compound  space group  case  theory  remark  result  observed
SiO<sub>2</sub>  Ima2  biaxial ε<sub>∥</sub> = -1%, (001) plane  DFT-PBEsol  -  longest O–X distance (X = first-shell neighbor) 1.624 Å; strain along the (001) plane normal -0.143 %  -
HgMg<sub>2</sub>SeTe<sub>2</sub>  P3m1  biaxial ε<sub>∥</sub> = -1.2%, (0001) plane  PET-OMAD-S+D3(BJ) (machine-learned potential)  without LO-TO splitting  maximum zone-center phonon frequency (no LO-TO splitting) 302 cm-1  -
ordered GaP<sub>0.2</sub>As<sub>0.8</sub>  R3m  -  HSE03  -  calculated E<sub>g</sub>^dir 1.393 eV  GaP0.2As0.8 (alloy, F-43m): band gap = 1.62 eV (300 K)
LiGaAsCl  I2<sub>1</sub>2<sub>1</sub>2<sub>1</sub>  pressurized to 1.5 GPa  RPBE  -  calculated E<sub>g</sub>^dir 1.298 eV  -
Gd<sub>3</sub>B<sub>2</sub>O<sub>6</sub>F<sub>3</sub>  C2/c  -  PBE+U  -  length of lattice vector a 12.91 Å; b 6.264 Å; cell parameter along the c axis 8.327 Å; conventional-cell β 97.40 °  a = 12.534, b = 6.237, c = 8.36 Å (powder X-ray diffraction, on the paper's own axes)
Al<sub>2</sub>B<sub>3</sub>N<sub>5</sub>  C2  -  DFT-PBEsol  -  length of lattice vector a 8.591 Å; b 3.959 Å; cell parameter along the c axis 6.076 Å; volumetric mass density 3.447 g/cm³; mean distance to the closest neighbouring atom 1.641 Å; conventional-cell β 133.2 °  -
SbScAl<sub>2</sub>O<sub>6</sub>  R3  -  DFT-r2SCAN  doubtful: it includes the strain energy of another functional's geometry  E<sub>f</sub> -2.87 eV per atom  -
CdHgS2  Pmm2  -3% biaxial strain in the (100) plane  PET-OMat-S (machine-learned potential)  -  strain energy E<sub>s</sub> 12.26 meV per atom; direction-averaged in-plane stress σ<sub>ip</sub> (positive for tension) -2.457 GPa  -
Ni<sub>2</sub>SeO  P4/mmm  -  CHGNet 0.3.0 (machine-learned potential)  -  cell volume per atom 12.3 Å³ per atom  -
ScGaO<sub>3</sub>  R32  -  DFT (LDA)  doubtful: it includes the strain energy of another functional's geometry  E<sub>f</sub> -3.03 eV per atom  -
Co<sub>2</sub>InSb  P2<sub>1</sub>  [001] axis strained uniaxially by -0.75%  DFT (LDA)  doubtful: the average over energy may be far from the value at the Fermi level itself, and can even change the other way  N(E) within ~0.2 eV of E<sub>F</sub> 0.630 states/eV per atom  -
MoSi<sub>3</sub>C<sub>4</sub>  Cm  [001] axis strained uniaxially by -1%  DFT-PBE  -  longest C–X distance (X = first-shell neighbor) 2.115 Å; mean strain normal to the load axis 0.241 %  -